{"formula": "CuAu-ordered InGaP2", "sg": "P-4m2", "xc": "DFT (PBE)", "volume [Å³ per atom]": 23.5}
{"formula": "Zr₃MoN₄", "sg": "Cmmm", "case": "P = 12 GPa", "xc": "DFT (PBEsol)", "volume [Å³ per atom]": 10.8}
{"formula": "In2GaN3", "sg": "Cm", "xc": "MACE-MPA-0 (machine-learned potential)", "volume [Å³ per atom]": 14.5}
{"formula": "cotunnite-type strontium hydride", "xc": "DFT (PBEsol)", "volume [Å³ per atom]": 14.3, "experiment": "volume 14.93 Å³/atom (293 K, diffraction)"}
{"formula": "HfNiSi₂", "sg": "Pmm2", "case": "P = 20 GPa", "xc": "DFT (PBEsol)", "volume [Å³ per atom]": 12.9}
{"formula": "bismuth monoiodide", "sg": "P6₃/mmc", "xc": "PBE+D3(BJ)", "volume [Å³ per atom]": 45.8, "experiment": "BiI (C2/m): volume 39.31 Å³/atom (diffraction)"}
{"formula": "nickel", "sg": "Fm3̄m", "xc": "DFT (LDA)", "volume [Å³ per atom]": 10.0, "experiment": "volume 10.94 Å³/atom (diffraction)"}
{"formula": "Pd₃NiGe₄", "sg": "Pm", "xc": "RPBE", "volume [Å³ per atom]": 16.3}
{"formula": "gold monosulfide", "sg": "P6₃mc", "xc": "SCAN", "volume [Å³ per atom]": 21.2}
{"formula": "NiAs-type scandium monotelluride", "case": "NiAs-type before relaxation", "xc": "PET-OMAD-S (machine-learned potential)", "volume [Å³ per atom]": 24.5}
{"formula": "Au₂Ag₃In₅Sn₂", "sg": "Cm", "case": "(001)-plane biaxial strain: +1%", "xc": "DFT (PBEsol)", "volume [Å³ per atom]": 21.8}
{"formula": "AlB2Sb3", "sg": "Cmc21", "case": "at 16 GPa", "xc": "DFT (PBE)", "volume [Å³ per atom]": 18.6}
{"formula": "Li₈TiO₆", "sg": "P6₃cm", "xc": "MACE-MPA-0 (machine-learned potential)", "volume [Å³ per atom]": 9.9}
{"formula": "kappa-aluminium oxide", "case": "(010)-plane biaxial strain: -2.4%", "xc": "PET-OMat-S (machine-learned potential)", "volume [Å³ per atom]": 9.0, "experiment": "unstrained Al2O3 (Pna21): volume 8.97 Å³/atom (diffraction)"}
{"formula": "ordered Si₀.₂₅Ge₀.₇₅", "sg": "C2/m", "xc": "GFN1-xTB (tight binding)", "volume [Å³ per atom]": 23.7}
{"formula": "lonsdaleite (carbon)", "sg": "P6₃/mmc", "case": "(101̄0)-plane biaxial strain: -1.5%", "xc": "DFT (PBE)", "volume [Å³ per atom]": 5.5, "experiment": "unstrained C (P63/mmc): volume 5.66 Å³/atom (diffraction)"}
{"formula": "hcp Rh", "sg": "P63/mmc", "xc": "DFT (PBE)", "volume [Å³ per atom]": 14.2, "experiment": "Rh (Fm-3m): volume 13.75 Å³/atom (diffraction)"}
{"formula": "CsCl-type TiRu", "case": "P = 2.5 GPa", "xc": "DFT (r2SCAN)", "volume [Å³ per atom]": 14.3, "experiment": "TiRu (Pm-3m) at ambient pressure: volume 14.47 Å³/atom (diffraction)"}
{"formula": "ZnSn3O4", "sg": "I4mm", "case": "-2% uniaxial strain along [001]", "xc": "r²SCAN+D3(BJ)", "volume [Å³ per atom]": 16.4}
{"formula": "WSnS2Te2", "sg": "Imm2", "case": "-0.5% biaxial strain in the (100) plane", "xc": "PET-OMat-S (machine-learned potential)", "volume [Å³ per atom]": 29.7}
{"formula": "ordered Mg₀.₂₅Zn₀.₇₅O", "sg": "P4̄3m", "case": "uniaxial strain ε = +3% along [001]", "xc": "DFT (PBEsol)", "volume [Å³ per atom]": 11.8}
{"formula": "B2 ScPt", "xc": "DFT (PBE)", "volume [Å³ per atom]": 18.0, "experiment": "volume 17.45 Å³/atom (diffraction)"}
{"formula": "CoNiGeSi", "sg": "P21", "case": "+2.4% uniaxial strain along [010]", "xc": "PET-OMAD-S (machine-learned potential)", "volume [Å³ per atom]": 11.6}
{"formula": "sodium peroxide", "sg": "Immm", "xc": "DFT (PBE)", "volume [Å³ per atom]": 13.6, "experiment": "NaO (P-62m): volume 12.40 Å³/atom (diffraction)"}
{"formula": "SrAl₂ZrO₆", "sg": "Imm2", "case": "P = 3 GPa", "xc": "rigid-ion Morse (force field)", "volume [Å³ per atom]": 10.3}
{"formula": "Na3LiS4", "sg": "P3m1", "case": "+2% biaxial strain in the (0001) plane", "xc": "DFT (LDA)", "volume [Å³ per atom]": 19.8}
{"formula": "ordered GeS₁.₂₅Te₀.₇₅", "sg": "Cm", "xc": "PET-OMat-S (machine-learned potential)", "remark": "doubtful: it relaxed to a cell whose proportions differ from the given one's by over 8%", "volume [Å³ per atom]": 24.4}
{"formula": "Pb₃CdS₄", "sg": "R3̄m", "case": "(0001)-plane biaxial strain: +3%", "xc": "DFT (LDA)", "volume [Å³ per atom]": 23.8}
{"formula": "NaLaSn₂O₆", "sg": "Fm3̄m", "xc": "DFT (r2SCAN)", "volume [Å³ per atom]": 13.1}
{"formula": "filled skutterudite LaRu₄P₁₂", "xc": "PET-OMAD-S (machine-learned potential)", "volume [Å³ per atom]": 15.3}
{"formula": "InGaNAs", "sg": "Pmm2", "xc": "DFT (PBE)", "volume [Å³ per atom]": 19.4}
{"formula": "H4CuO2Cl2", "sg": "C2/m", "xc": "DFT (PBEsol)", "remark": "not the ground state", "volume [Å³ per atom]": 12.6, "experiment": "H4CuO2Cl2 (Pmna): volume 12.57 Å³/atom (diffraction)"}